Q: What does HSE06 hybrid DFT give for CoBr2 in P-3m1 (on the r2SCAN+U+rVV10 structure)?
A: The theoretical band gap is 3.54 eV.
As measured, CoBr2 (P-3m1) has a band gap of 3.0 eV (film, 1 layer, scanning tunnelling spectroscopy).

Task: estimate the PET-OMATPES (a learned potential that was trained on r²SCAN), at its own relaxed structure and not DFT's result for ceria (CeO₂).
Answer: formation energy -3.72 eV per atom
Measurements on CeO2 (Fm-3m) find a formation enthalpy of -1088.7 kJ/mol (cerianite, 298.15 K).